DFT (LDA) predicts that InTe in #160 (remark: doubtful: it includes the strain energy of another functional's geometry) has a formation energy from the elements of -0.27 eV per atom. Measurements on InTe (I4/mcm) find a formation enthalpy of -71.2 kJ/mol (298.15 K, direct synthesis in a calorimetric bomb).
SevenNet-0 (machine-learned potential) gives Ti3InO6 in #146 a formation energy from the elements of -2.56 eV per atom.
DFT-PBEsol gives AlB2P2As in #44 a formation energy from the elements of -0.16 eV per atom.
DFT-PBEsol predicts that MgCd2TeS2 in #9 (remark: doubtful: it relaxed to a cell whose proportions differ from the given one's by over 8%) has a formation energy from the elements of -0.75 eV per atom.
DFT-PBE gives W2MoSi6 in #21 a formation energy from the elements of -0.34 eV per atom.
PET-MAD-S 1.6+D3(BJ) (machine-learned potential) gives AlCl3 in #12 a formation energy from the elements of -1.85 eV per atom. As measured, it has a formation enthalpy of -166.8 kcal/mol (monoclinic, 298 K).
PET-OMAD-S (machine-learned potential) gives Ag3Cu3Sn2 in #6 a formation energy from the elements of 0.01 eV per atom.
MACE-MPA-0 (machine-learned potential) gives Ga2Al2NAs3 in #8 a formation energy from the elements of -0.43 eV per atom.